{"compound": "Al2In3GaTe2Se4", "system": "2D sheet", "method": "HSE06@PBE", "computed bandgap [eV]": 2.07}
{"compound": "orthorhombic Sb2Se3", "space_group": "#62", "system": "2D sheet, 1 ML", "method": "HSE06@PBE", "computed bandgap [eV]": 1.33, "experiment": "bulk Sb2Se3 (Pnma): band gap 1.2 eV (300 K)"}
{"compound": "rock-salt SrS", "space_group": "Fm-3m", "method": "r2SCAN0", "computed bandgap [eV]": 4.43, "experiment": "band gap 4.1 eV"}
{"compound": "rhombohedral MgHgSeTe(11-20) surface", "space_group": "#160", "system": "film 4.4 angstroms in thickness", "method": "GLLB-SC", "computed bandgap [eV]": 3.55}
{"compound": "zincblende AlN(110) surface", "system": "film 4.7 angstroms in thickness", "method": "HSE03", "computed bandgap [eV]": 2.51, "experiment": "bulk AlN (zincblende, F-43m): band gap 5.34 eV"}
{"compound": "rhombohedral Mg5Au intermetallic", "space_group": "#155", "system": "(10-10) face, film 9.3 angstroms in thickness", "method": "PBE", "computed bandgap [eV]": 0.00}
{"compound": "TiSnS2Se2", "system": "sheet", "method": "HSE06", "remark": "doubtful: the run may have ended in a false, metastable or unconverged electronic or spin state", "computed bandgap [eV]": 0.00}
{"compound": "Nb3CN2", "space_group": "P6322", "method": "SCAN", "computed bandgap [eV]": 0.00}
{"compound": "monoclinic scandium aluminum indium nitride (Sc4AlInN6)", "space_group": "#12", "method": "HSEsol", "computed bandgap [eV]": 1.95}
{"compound": "tetragonal SiGeO4(100) surface", "space_group": "#113", "system": "film 4.4 angstroms in thickness", "method": "r²SCAN", "computed bandgap [eV]": 4.37}
{"compound": "alpha-Co(0001) surface", "space_group": "#194", "system": "film 5.9 angstroms in thickness", "method": "LDA", "computed bandgap [eV]": 0.00, "experiment": "bulk Co (P63/mmc): band gap 0 eV (a metal, no gap)"}
{"compound": "orthorhombic Pd2GeSi(010) surface", "space_group": "#26", "system": "film 6.3 angstroms in thickness", "method": "r²SCAN", "computed bandgap [eV]": 0.00}
{"compound": "CsCNO", "space_group": "Pnma", "system": "(100) surface, 3.9 Å film", "method": "HSE06@PBE", "computed bandgap [eV]": 5.71}
{"compound": "hexagonal Ga2TeSe", "space_group": "#187", "method": "r2SCAN+D3(BJ)", "computed bandgap [eV]": 0.56, "experiment": "GaTe0.5Se0.5 (alloy, monoclinic, C2/m): band gap 1.8 eV (nanostructure, photoluminescence)"}
{"compound": "hexagonal SiC", "space_group": "#187", "system": "2D sheet, 1 ML", "method": "r2SCAN+rVV10", "computed bandgap [eV]": 2.85, "experiment": "bulk SiC (4H, P63mc): band gap 3.23 eV (indirect)"}
{"compound": "cubic MgAg2La intermetallic", "space_group": "#225", "method": "r2SCAN+D4", "computed bandgap [eV]": 0.00}
{"compound": "Sr2Cl3I", "space_group": "P-6m2", "method": "LDA", "computed bandgap [eV]": 2.80}
{"compound": "Sb2SSeTe", "space_group": "P21/m", "system": "sheet, 2 layers", "method": "HSE06", "computed bandgap [eV]": 0.65}
{"compound": "monoclinic tin indium selenide (Sn2In2Se5)", "space_group": "#8", "method": "PBEsol", "computed bandgap [eV]": 0.00}
{"compound": "monoclinic tantalum vanadium selenide (Ta3VSe8)", "space_group": "#12", "system": "2D sheet, 2-layer-thick film", "method": "HSE06", "computed bandgap [eV]": 0.00}
{"compound": "trigonal Sn3STe2(10-10) surface", "space_group": "#164", "system": "film 3.7 angstroms in thickness", "method": "LDA", "computed bandgap [eV]": 0.00}
{"compound": "monoclinic BiSbSeTe2", "space_group": "#12", "system": "2D sheet, 1 ML", "method": "PBEsol", "computed bandgap [eV]": 0.67}
{"compound": "rhombohedral BiSbS3", "space_group": "#160", "system": "2D sheet, 3-layer-thick film", "method": "PBE+D3", "computed bandgap [eV]": 0.51}
{"compound": "InGa3O6", "space_group": "R3", "method": "PBEsol", "computed bandgap [eV]": 2.12, "experiment": "(In0.25Ga0.75)2O3 (alloy): band gap 4.55 eV (film)"}